DFT results

Compound & Space group & System & Theory & Remark & Result & experiment \\
\hline
CaMnTiN3 & #8 & - & r²SCAN & the magnetic order is undecided & maximum local magnetic moment 2.82 μB; magnetisation μ0M 0.00 T; magnitude of the spin polarisation of the Fermi-level density of states 0.00 % & - \\
wurtzite CuH & - & - & derived from the RPA on a second structure type (on r²SCAN's orbitals) & - & unsigned energy difference vs. the rock salt polymorph (RPA) 154 meV per atom & - \\
Pd3SnO5 & C2/c & no spin & r²SCAN+rVV10 & - & atomic volume 12.4 Å3/atom & - \\
RbSrNbO4 & P212121 & - & r²SCAN & - & magnetization M 0.00 μB/atom & - \\
LiMgSc5V2N8 & #160 & - & r²SCAN & - & maximum local magnetic moment 1.50 μB; magnetisation μ0M 0.10 T; magnitude of the spin polarisation of the Fermi-level density of states 48 %; E(lowest non-FM order) − E(FM) -28 meV per magnetic atom & - \\
Y2Ti2O7 & #12 & - & diffusion Monte Carlo on cohesion (with LDA's fixed nodes) & - & E_coh (DMC) 6.92 eV atom⁻¹ & - \\
CsAgCuF5 & #15 & - & r²SCAN+U+rVV10 & - & G-modulus 15 GPa; tensile modulus 40 GPa & - \\
FeZrO4 & #88 & - & r²SCAN+U & - & atomic volume 10.8 Å3/atom & - \\
Mo3Bi & #51 & - & r²SCAN+rVV10 & - & ρ 10.30 g cm⁻³; formation energy ΔEcp relative to the most competing phases 42 meV per atom; cohesion energy 5.10 eV atom⁻¹; N(EF) 0.53 per eV per atom & - \\
ZrWSe4 & Pmmn & - & r²SCAN+rVV10 & - & ρ 7.16 g cm⁻³; formation energy ΔEcp relative to the most competing phases 193 meV per atom; cohesion energy 5.10 eV atom⁻¹; N(EF) 0.39 per eV per atom & - \\
ScIrS3 & #12 & - & r²SCAN+rVV10 & - & formation enthalpy -1.29 eV atom⁻¹ & - \\
TiPd3Si3 & #189 & - & r²SCAN & the magnetic order is undecided & magnetization M 0.05 μB/atom & - \\
SrTcO3 & #15 & - & r²SCAN & - & formation enthalpy -2.40 eV atom⁻¹ & - \\
HfRu3 & #221 & (110) face & r²SCAN & - & surface formation energy 2.44 J/m² & - \\
Sc2SnO4 & #14 & - & r²SCAN+rVV10 & - & atomic volume 13.9 Å3/atom & - \\
MgSiO3 & #194 & - & r²SCAN & - & atomic volume 9.3 Å3/atom & MgSiO3 (Pbca): volume 10.42 Å³/atom (diffraction) \\